DFT results

[LDA (VWN)] Ir2MnGa (P4/mmm): DOS near EF (about ±0.2 eV) = 0.681 states/eV per atom, avg. Fermi velocity vF = 2.789 10⁵ m/s, spin polarisation in the vicinity of the Fermi level = 85.75 %, largest local spin magnetic moment μ_spin = 3.488 Bohr magnetons
[rVV10] rhombohedral titanium disulfide (#166): DOS near EF (about ±0.2 eV) = 0.135 states/eV per atom
[BEEF-vdW] hexagonal SnMg₄C₂Sb (#187): DOS near EF (about ±0.2 eV) = 0.737 states/eV per atom
[LDA] CoPd3 (P4/mmm), -2% biaxial strain in the (001) plane: DOS near EF (about ±0.2 eV) = 0.989 states/eV per atom, avg. Fermi velocity vF = 3.770 10⁵ m/s, spin polarisation in the vicinity of the Fermi level = -41.91 %, largest local spin magnetic moment μ_spin = 1.880 Bohr magnetons, energy difference ΔE with respect to the unstrained lattice = 8.863 meV/atom, average in-plane stress (σxx + σyy)/2 (tensile > 0) = -5.891 GPa; vs lab value: unstrained CoPd3 (alloy, Fm-3m): ordered moment 2 μB (for Co, neutron diffuse scattering)
[revTPSS] hexagonal AuCaSb (#186), +2.4% uniaxial deformation along [11̄00]: DOS near EF (about ±0.2 eV) = 0.078 states/eV per atom
[HISS+SOC] tetragonal Al₂TiSi (#139), lattice parameters set to ZrAl₂Si values: DOS near EF (about ±0.2 eV) = 0.348 states/eV per atom, avg. Fermi velocity vF = 4.652 10⁵ m/s
[HSE06] Pd4Au (Immm), +0.5% biaxial strain in the (010) plane: DOS near EF (about ±0.2 eV) = 0.931 states/eV per atom
[r2SCAN] monoclinic Ga₃AlN₃As (#8): DOS near EF (about ±0.2 eV) = 0.057 states/eV per atom
[PBEsol] TaTiRu3 (Cmcm): DOS near EF (about ±0.2 eV) = 0.489 states/eV per atom, G_Hill = 103.4 GPa, VRH Young's modulus = 273.1 GPa, Voigt-Reuss-Hill Poisson ratio ν_VRH = 0.320, longitudinal wave velocity of the polycrystalline aggregate = 5.711 km/s, aggregate shear-wave velocity VS = 2.937 km/s
[rev-vdW-DF2] orthorhombic AgCuBa₂Ge₆ (#38): DOS near EF (about ±0.2 eV) = 0.277 states/eV per atom
[SCAN] trigonal Mo₂W₂ZrC₅ (#156), lattice parameters set to TaW₂Mo₂C₅ values: DOS near EF (about ±0.2 eV) = 0.341 states/eV per atom
[PBEsol] tetragonal Al₂IrRhBa (#119): DOS near EF (about ±0.2 eV) = 0.271 states/eV per atom, G_Hill = 41.84 GPa, VRH Young's modulus = 105.9 GPa, elastic constant C11 = 160.2 GPa, elastic constant C12 = 63.30 GPa, elastic constant C13 = 44.52 GPa
[optB88-vdW] Hf2Ti2CN3 (P3m1): DOS near EF (about ±0.2 eV) = 0.333 states/eV per atom
[PBEsol] V4NiPd (Cmmm), -1.5% biaxial strain in the (001) plane: DOS near EF (about ±0.2 eV) = 0.999 states/eV per atom, energy difference ΔE with respect to the unstrained lattice = 2.918 meV/atom, average in-plane stress (σxx + σyy)/2 (tensile > 0) = -2.210 GPa
[r2SCAN] tetragonal Pt₂Ta₅ (#139): DOS near EF (about ±0.2 eV) = 0.812 states/eV per atom
[optB86b-vdW] fcc iridium (#225), (111) in-plane biaxial strain of +1.6%: DOS near EF (about ±0.2 eV) = 1.011 states/eV per atom, avg. Fermi velocity vF = 7.275 10⁵ m/s, unscreened plasma energy averaged over polarisation directions = 10.24 eV, free-carrier plasma energy in the ab plane = 10.26 eV, c-axis unscreened plasma energy = 10.21 eV, ⟨ρλ⟩ (orientational average) = 3.781 10⁻¹⁶ Ω m²; vs lab value: Ir (Fm-3m): product of resistivity and mean free path 3.8 10⁻¹⁶ Ω m² (film, 295 K, by Fuchs' model, Fuchs-Sondheimer fit of resistivity against thickness)
[vdW-DF2] Ru2GaP (P4/mmm): DOS near EF (about ±0.2 eV) = 0.268 states/eV per atom, avg. Fermi velocity vF = 6.702 10⁵ m/s, G_Hill = 46.80 GPa, VRH Young's modulus = 128.1 GPa, elastic constant C11 = 331.1 GPa, elastic constant C12 = 67.93 GPa
[r2SCAN] hexagonal ErKPo₂ (#194) (remark: doubtful): DOS near EF (about ±0.2 eV) = 1.310 states/eV per atom
[r²SCAN+rVV10+SOC] TaRe3 (P4/nmm): DOS near EF (about ±0.2 eV) = 0.709 states/eV per atom
[LAK] orthorhombic AlV (#65): DOS near EF (about ±0.2 eV) = 0.609 states/eV per atom, avg. Fermi velocity vF = 3.959 10⁵ m/s
[rSCAN] Sr2PdAl2Ga (P-6m2): DOS near EF (about ±0.2 eV) = 0.629 states/eV per atom
[OFR2] orthorhombic HfTi₃C₃N (#38), lattice parameters set to Ti₃NbC₃N values: DOS near EF (about ±0.2 eV) = 0.220 states/eV per atom
[r²SCAN+rVV10] monoclinic ZnNb (#11), lattice parameters set to MoZn values: DOS near EF (about ±0.2 eV) = 0.582 states/eV per atom
[rMGGAC] α′-InAg₃: DOS near EF (about ±0.2 eV) = 0.288 states/eV per atom, avg. Fermi velocity vF = 12.65 10⁵ m/s
[WC+SOC] tetragonal GaInYLa (#99): DOS near EF (about ±0.2 eV) = 0.635 states/eV per atom, avg. Fermi velocity vF = 3.652 10⁵ m/s
[vdW-DF2] rhombohedral GaV₂C (#160), lattice parameters set to Ta₂GaC values: DOS near EF (about ±0.2 eV) = 0.907 states/eV per atom, avg. Fermi velocity vF = 2.036 10⁵ m/s
[r2SCAN] Rh2PtIn (P4/mmm): DOS near EF (about ±0.2 eV) = 0.727 states/eV per atom, avg. Fermi velocity vF = 4.506 10⁵ m/s, unscreened plasma energy averaged over polarisation directions = 5.672 eV, free-carrier plasma energy in the ab plane = 5.504 eV, c-axis unscreened plasma energy = 5.995 eV, ⟨ρλ⟩ (orientational average) = 8.714 10⁻¹⁶ Ω m²
[PBEsol] rhombohedral nickel subsulfide: DOS near EF (about ±0.2 eV) = 0.382 states/eV per atom, unscreened plasma energy averaged over polarisation directions = 3.134 eV, free-carrier plasma energy in the ab plane = 3.078 eV, c-axis unscreened plasma energy = 3.241 eV, ⟨ρλ⟩ (orientational average) = 18.91 10⁻¹⁶ Ω m², basal-plane ρλ = 19.53 10⁻¹⁶ Ω m²
[LDA] tetragonal InZrSc₂ (#123): DOS near EF (about ±0.2 eV) = 0.981 states/eV per atom, avg. Fermi velocity vF = 2.714 10⁵ m/s, G_Hill = 44.58 GPa, VRH Young's modulus = 113.1 GPa, elastic constant C11 = 136.3 GPa, elastic constant C12 = 36.57 GPa
[rev-vdW-DF2] ZnLaYAl (F-43m): DOS near EF (about ±0.2 eV) = 0.821 states/eV per atom, avg. Fermi velocity vF = 2.871 10⁵ m/s
[r2SCAN] trigonal Mo₄HfTa (#164): DOS near EF (about ±0.2 eV) = 0.706 states/eV per atom, unscreened plasma energy averaged over polarisation directions = 6.387 eV, free-carrier plasma energy in the ab plane = 6.358 eV, c-axis unscreened plasma energy = 6.445 eV, ⟨ρλ⟩ (orientational average) = 7.964 10⁻¹⁶ Ω m², basal-plane ρλ = 8.020 10⁻¹⁶ Ω m²
[vdW-DF3-opt1] tetragonal Ga₂ZnMgSr (#119): DOS near EF (about ±0.2 eV) = 0.421 states/eV per atom